formula  space group  system  functional  remark  result  observed
ordered Zn₀.₂₅Mg₀.₇₅  P-6m2, no. 187  -  PET-OMAD-S (machine-learned potential)  -  energy of formation 0.01 eV per atom  -
Ba₆ZrTe₃Se₅  Fmm2, no. 42  -  SG4  -  mean electron mass 0.57 electron masses  -
Ca₃GeO  Imma, no. 74  -  SevenNet-0 (machine-learned potential)  -  energy of formation -1.60 eV per atom  -
Li₃Y₂ScS₃Te₃  P31m, no. 157  -  AM05  doubtful: it includes the strain energy of another functional's geometry  energy of mixing from LiYSTe and LiScSTe in the P3m1 structure 4.851 meV/atom  -
Ag₅Pt  Pmmm, no. 47  -  HSE12s  -  density of states within about 0.4 eV of the Fermi level 0.241 states/eV per atom  -
ordered In₀.₆Al₀.₄P₀.₄Sb₀.₆  R3m, no. 160  lattice fixed to that of In₃Al₂As₂Sb₃  HSEsol  -  theoretical band gap 0.00 eV  -
ordered Mg₀.₂₅Cd₀.₂₅Hg₀.₅Se  I-42m, no. 121  -  HSE06  -  lowest optical phonon at the zone centre (negative if imaginary) 26.38 cm⁻¹  -
ordered Mg₀.₇₅Zn₀.₂₅O  P4/nmm, no. 129  -0.75% biaxial strain parallel to (001)  PBEsol  -  volume 9.4 Å³ per atom  -
Ga₄AlInN₄SbP  Cm, no. 8  -  PBEsol  -  volume 15.1 Å³ per atom  -
Cu₂In₄SbPTe₄  C222, no. 21  -  r²SCAN  doubtful: the gap is so narrow that the bands may be inverted  hole mass (harmonic mean over directions) 0.089 m_e  -
ordered MgS₀.₅Se₀.₂₅Te₀.₂₅  I-42m, no. 121  -  M06-SX  doubtful  hole mass (harmonic mean over directions) 0.950 m_e  -
Pd₃Au  I4/mmm, no. 139  -1.5% biaxial strain parallel to (100)  PBEsol+DMFT  -  theoretical band gap 0.00 eV  -
Ti₃Ge  Pm-3n, no. 223  -  PBEsol  -  bulk modulus 135 GPa  -
ordered Sn₀.₂Si₀.₃Ge₀.₅  R3m, no. 160  -  r²SCAN  doubtful: the gap is so narrow that the bands may be crossed or inverted  theoretical smallest direct gap 0.030 eV  -
CoSn2  Fm-3m  -0.5% biaxial strain in the (001) plane  r²SCAN  -  volume 19.2 Å³ per atom  unstrained CoSn2 (I4/mcm): volume = 18.42 Å³/atom (diffraction)
half-Heusler TaRhSn  -  +4.5% biaxial strain parallel to (001), zero out-of-plane strain  N12  -  energy relative to the unstrained cell 84.30 meV/atom; mean in-plane stress, positive in tension 14.38 GPa  -